Simulation summary

PBEsol gives B5As2P3 (R3m) a lowest optical phonon at the zone centre (negative if imaginary) of 115.2 cm⁻¹, a mean electronic relative permittivity of 9.531, a long-wavelength refractive index (mean over directions) of 3.087 and a birefringence (extraordinary less ordinary index) of 0.012.
AM05 predicts that IrNi₃ (Pm3̄m, no. 221) has a density of states within about 0.2 eV of the Fermi level of 1.762 states/eV per atom.
optB88-vdW predicts that SeOF₂ (P1, no. 1) (at a pressure of 2 GPa) has a volume of 14.6 Å³/atom. When SeOF2 (Pca21) at ambient pressure is measured, the volume is 16.44 Å³/atom (diffraction).
PBEsol gives HfPt₄ (I4/m, no. 87) an energy of formation of -0.74 eV/atom.
r²SCAN+SOC gives NbPd₂Al (P4/mmm, no. 123) (at a pressure of 4 GPa) a density of states within about 0.2 eV of the Fermi level of 0.558 states/eV per atom and a mean Fermi velocity of 4.935 10⁵ m/s.
PBEsol gives NbAu₄ (I4/m, no. 87) a bulk modulus of 190 GPa.
MACE-MPA-0 (machine-learned potential) predicts that InScB₂N₄ (I4̄2m, no. 121) has an energy of formation of -0.43 eV/atom.
SG4 gives BaAs (P6̄m2, no. 187) (lattice parameters set to BaSb values) a lowest optical phonon at the zone centre (negative if imaginary) of 54.07 cm⁻¹.
PET-OMat-S+D3(BJ) (machine-learned potential) gives RbLiMoO₄ (I4̄, no. 82) an elastic constant C44 of 8.15 GPa, a Poisson's ratio (Hill average) of 0.271, a longitudinal speed of sound in a polycrystal of 3.461 km/s, a transverse speed of sound in a polycrystal of 1.940 km/s and an elastic Debye temperature of 243.5 K.
PBEsol predicts that K₂MgGeTe₄ (I4̄2m, no. 121) (remark: without LO-TO splitting) has a top optical phonon of 262 cm-1.
r²SCAN50 predicts that CsGaSe₂ (C2/c, no. 15) has a calculated band gap of 5.94 eV.
r2SCAN gives GaAlBAs₃ (P3m1, no. 156) (ε_biax = +3% in the (0001) plane) a strain normal to the (0001) plane of -1.151 %.
PBEsol gives Ba3Sc4O9 (R-3) (remark: doubtful) a hole mass (harmonic mean over directions) of 1.423 m_e.
HSE06 predicts that Cd₃SbCl₃ (Pm, no. 6) has an energy of formation of -0.82 eV/atom.
HSE12 predicts that BaSr2Cu3O6 (C2/m) has a volume of 13.8 Å³/atom.
r2SCAN gives monoclinic wolframite ScNbO₄ (ε_biax = +3% in the (001) plane) a static permittivity of 26.0.